Computed values

PBEsol predicts that BAlP2 (space group P-4m2) has a lowest q = 0 optical phonon frequency ν_opt (minus sign if imaginary) of 177.2 cm-1, a Tr(κL)/3 at 300 K of 88.56 W/m-K, a 300 K lattice thermal conductivity (LTC) transverse to the c axis of 95.63 W/m-K, a lattice thermal conductivity in the c direction at 300 K of 74.42 W/m-K and a κl,avg (300 K, no isotope scattering) of 89.81 W/m-K.

PBE predicts that ordered In0.5Ga0.5N (space group P-4m2) (ε_biax = -2% in the (110) plane) has an E(ε) − E(0) of 6.793 meV atom⁻¹ and a mean biaxial stress (tension positive) of -3.912 GPa.

PET-OMat-S (machine-learned potential) gives TiSiC2 (space group R3m) (+2% uniaxial strain parallel to [1-100]) an E(ε) − E(0) of 3.640 meV atom⁻¹ and a uniaxial normal stress (compression negative) of 5.081 GPa.

In the lab, unstrained SrF2 (Fm-3m) shows a thermal conductivity of 0.1 W/(cm K), or 10 W/(m K). In the lab, unstrained SrF2 (cubic, Fm-3m) shows a thermal conductivity of 8.3 W/(m K) (single crystal, 300 K). PBEsol gives cubic SrF2 (ε_biax = -1.2% in the (001) plane) a lowest q = 0 optical phonon frequency ν_opt (minus sign if imaginary) of 224.6 cm-1, a Tr(κL)/3 at 300 K of 10.29 W/m-K, a 300 K lattice thermal conductivity (LTC) transverse to the c axis of 10.38 W/m-K, a lattice thermal conductivity in the c direction at 300 K of 10.13 W/m-K and a κl,avg (300 K, no isotope scattering) of 10.31 W/m-K.

Measurements on unstrained YB2 (P6/mmm) find a volume of 11.98 Å³/atom (diffraction). LDA gives AlB2-type YB2 (space group P6/mmm) (+1% uniaxial strain along [11-20]) a V/N of 11.7 Å³ per atom.

SevenNet-0 (machine-learned potential) gives InBN2 (space group P-4m2) (ε_biax = +0.5% in the (110) plane) a V/N of 10.4 Å³ per atom.

Experimentally, MgAg (Pm-3m) has a = 3.32 Å (B2) and a density of 6.05 g/cm³ (beta', single crystal, 250 K). PBEsol predicts that B2 MgAg (space group Pm-3m) has an a-axis length of 3.284 Å, a calculated density of 6.196 g/cm3, an average nearest-neighbour interatomic distance of 2.844 Å, a shortest Mg–X distance (X in the first shell) of 2.844 Å and a maximum distance from Mg to its first-shell neighbors of 2.844 Å.

When HfN (Fm-3m) is measured, the volume is 11.53 Å³/atom (diffraction). PET-OMAD-S (machine-learned potential) predicts that rock-salt HfN (space group Fm-3m) has a V/N of 11.4 Å³ per atom.

AM05 gives Li3La (space group Pm-3m) (remark: doubtful: the cell and its end members may not have kept one structure) a ΔE_mix vs. Fm-3m La and Fm-3m Li of 299.6 meV atom⁻¹.

Experiment gives TiCd (P4/nmm) a volume of 18.88 Å³/atom (diffraction). PBE gives TiCd (space group P4/nmm) a V/N of 19.2 Å³ per atom.

PET-OMAD-S (machine-learned potential) predicts that ilmenite-type ZnSiO3 (remark: without LO-TO splitting) has a maximum zone-center phonon frequency (no LO-TO splitting) of 765 cm-1.

When CaCl2 (Pnnm) is measured, the formation enthalpy is -190 kcal/mol. PBEsol gives CaCl2 (space group Fm-3m) a ΔHf of -2.42 eV atom⁻¹.

PBEsol+SOC gives YPd2Si2 (space group I4/mmm) a ΔHf of -1.01 eV atom⁻¹.

PBEsol predicts that AlBN2 (space group R3m) (ε_biax = +3% in the (0001) plane) has a bulk modulus of 209 GPa.

In experiments on ZnSiN2 (Pna21), the refractive index is 2.205 (film, at 676.4 nm, along c, TE max guided mode, assumed to be n_z). PBEsol gives ZnSiN2 (space group R3m) (remark: doubtful) a mean high-frequency relative permittivity of 6.056 and a directionally averaged long-wavelength refractive index of 2.461.

LDA predicts that Na4H3I (space group Pm-3m) (remark: doubtful: the cell and its end members may not have kept one structure) has an excess enthalpy over a mechanical mixture of Fm-3m NaI and Fm-3m NaH of 235.5 meV atom⁻¹.